First-principles data

## Zr₂Cu₂GeSiAs₂ (P4̄m2, No. 115)
GGA-PBEsol results
C33: 190.6 GPa
C44: 85.01 GPa
νH: 0.248
polycrystalline longitudinal sound velocity: 5.800 km s⁻¹
isotropic aggregate VS: 3.357 km s⁻¹
Debye characteristic temperature from elastic data: 440.9 K

## GaAl₅P₅As (Cm, No. 8), -1% biaxial strain parallel to (001)
GGA-PBEsol results
E(ε) − E(0): 2.272 meV atom⁻¹
avg. in-plane stress (+ = tension): -1.763 GPa

## Co₂FePb (Fm3̄m, No. 225)
SevenNet-0 (machine-learned potential) results
lowest optical phonon frequency at Γ (imaginary shown as negative): 138.8 cm-1

## Y₆Si₃Te₂S (C2/m, No. 12)
r²SCAN results
ρ: 4.847 g/cm3
average nearest-neighbor distance: 2.888 Å
lattice parameter a: 13.16 Å
b-axis lattice constant: 5.942 Å
lattice parameter c: 8.349 Å
lattice angle β of the conventional cell: 108.2 deg

## ZnS (P6₃mc, No. 186)
SevenNet-0 (machine-learned potential) results
average volume per atom: 20.2 Å^3/atom
expt.: ZnS (16-layer polytype, P63mc): volume = 19.78 Å³/atom (diffraction)

## MgHfIrGa (F4̄3m, No. 216)
PBEsol+D3(BJ)-ATM results
mh* (harmonic average over directions): 0.540 m₀
G_VRH: 59.21 GPa
VRH Young's modulus: 158.9 GPa
C11: 193.0 GPa
C12: 154.7 GPa

## RbCl₂F (P4/mmm, No. 123)
PET-MAD-S 1.6+D3(BJ) (machine-learned potential) results
E_form: -1.61 eV per atom

## SiGe (P3m1, No. 156)
HSE results
calculated minimum direct band gap: 1.471 eV

## TiNiCuAl (F4̄3m, No. 216), -1% biaxial strain parallel to (001)
MACE-MPA-0 (machine-learned potential) results
E(ε) − E(0): 1.066 meV atom⁻¹
avg. in-plane stress (+ = tension): -1.260 GPa

## CsInW₂O₈ (P3̄m1, No. 164)
r²SCAN results
lowest optical phonon frequency at Γ (imaginary shown as negative): -35.81 cm-1
mean clamped-ion dielectric constant: 2.696
directionally averaged long-wavelength refractive index: 1.642
double refraction (ne − no): -0.035

## MgRh₂In (P4/mmm, No. 123)
r2SCAN+SOC results
average volume per atom: 15.6 Å^3/atom

## ScMgPd₆ (P4/mmm, No. 123)
GGA-PBEsol results
average volume per atom: 15.1 Å^3/atom

## NaAgS (F-43m)
mBEEF results
mh* (harmonic average over directions): 0.426 m₀

## Sn₂S₃Se (C2/m, No. 12)
rVV10 results
remark: without LO-TO splitting
highest Γ-point phonon frequency: 302 cm-1

## CsAuCdTe₂ (Cmme, No. 67)
r²SCAN results
E_form: -0.73 eV per atom

## Sc₃BiSeTe₅ (Cm, No. 8)
r2SCAN+SOC results
remark: doubtful
me*: 0.65 m₀

## BaSrNb₂O₆ (Fm3̄m, No. 225), under 7.5 GPa
r²SCAN results
lowest optical phonon frequency at Γ (imaginary shown as negative): 70.93 cm-1

## BaRhIrSn2 (I-4m2)
LDA results
average volume per atom: 22.8 Å^3/atom

## HfTaMg₂ (P4/mmm, No. 123)
PET-OMat-S (machine-learned potential) results
G_VRH: 34.73 GPa
VRH Young's modulus: 91.35 GPa
C11: 118.7 GPa
C12: 85.42 GPa
C13: 62.12 GPa
C33: 97.62 GPa

## W₂MoCr (Fm3̄m, No. 225)
r²SCAN results
average volume per atom: 14.8 Å^3/atom

## PtSeTe (P-3m1)
rVV10 results
average volume per atom: 24.0 Å^3/atom

## Mg2Zn3CdSe6 (P1)
GGA-PBEsol results
me*: 0.13 m₀

## CaCdZn₂Se₄ (Pmm2, No. 25)
r²SCAN results
E_form: -1.07 eV per atom

## CaNi₂Ga (P6₃/mmc, No. 194)
PET-OMat-S (machine-learned potential) results
G_VRH: 29.92 GPa
VRH Young's modulus: 77.44 GPa
C11: 161.0 GPa
C12: 71.72 GPa
C13: 18.37 GPa
C33: 81.00 GPa

## ScAlN₂ (C2/m, No. 12), under uniaxial strain of -1% in the [100] direction
GGA-PBEsol results
average volume per atom: 9.8 Å^3/atom

## Cs₂KMoBr₃F₃ (Fmm2, No. 42)
r2SCAN+D3(BJ)-ATM results
average volume per atom: 28.2 Å^3/atom

## Cs₂Na₂SIBr (I4mm, No. 107)
GGA-PBEsol results
G_VRH: 6.34 GPa
VRH Young's modulus: 16.04 GPa
C11: 33.13 GPa
C12: 10.25 GPa
C13: 2.35 GPa

## W₂TiMoTe₈ (P6̄m2, No. 187), under uniaxial strain of -0.75% in the [112̄0] direction
r2SCAN+rVV10 results
remark: without LO-TO splitting
highest Γ-point phonon frequency: 298 cm-1

## HfAuAg (I4mm, No. 107)
vdW-DF-C09 results
N(E) within ~0.2 eV of EF: 0.547 states/eV per atom
mean Fermi speed: 2.453 10⁵ m/s

## BaSr₃Sn₄O₁₂ (P4/mmm, No. 123)
r²SCAN results
me*: 0.22 m₀

## YNiSi (P6̄m2, No. 187)
GGA-PBEsol results
N(E) within ~0.2 eV of EF: 0.774 states/eV per atom
mean Fermi speed: 4.151 10⁵ m/s
G_VRH: 46.97 GPa
VRH Young's modulus: 123.3 GPa
C11: 209.5 GPa
C12: 101.5 GPa

## RuRh₂Al₃ (P4/mmm, No. 123), fixed RuCo₂Al₃ cell
LDA results
N(E) within ~0.2 eV of EF: 0.239 states/eV per atom